First-principles data

crystal; symmetry; experiment; method; volume [Å³/atom]
orthorhombic V₄Cr₃Ru; Pmmm, no. 47; -; OFR2; 12.3
monoclinic YSc₃Si₆Ge₆; Cm, no. 8; -; r²SCAN; 18.2
rhombohedral SbAgSe₂; R3̄m, no. 166; -; PBEsol; 22.8
tetragonal NbNi; P4/nmm, no. 129; -; r2SCAN+rVV10; 14.3
tetragonal CaPbTe₂; P4/mmm, no. 123; -; r²SCAN; 33.9
orthorhombic Na₄TlI₅; Immm, no. 71; -; HSE06; 36.6
orthorhombic Zr₃GaN; Cmcm, no. 63; -; PBEsol; 16.7
triclinic ordered Cs₀.₂₅Rb₀.₇₅Hg; P1, no. 1; -; r²SCAN; 44.2
orthorhombic Cu₂Pd₃O₈; Imm2, no. 44; -; r²SCAN; 11.4
Co3CuO; Pm-3m; -; PBEsol; 10.2
cubic FrCsTeCl₆; F4̄3m, no. 216; -; MS2; 33.7
Fe4PdNi5; Pmmm; -; r²SCAN; 11.5
Ag2CdGeS4; I-42m; -; PBEsol; 22.3
trigonal molybdenum hemicarbide; P3̄1m, no. 162; -; PET-OMAD-S (machine-learned potential); 12.2
Heusler TaCo₂Al; -; -; EAM (force field); 13.7
half-Heusler HoAuPb; -; volume = 25.27 Å³/atom (diffraction); PBEsol; 26.0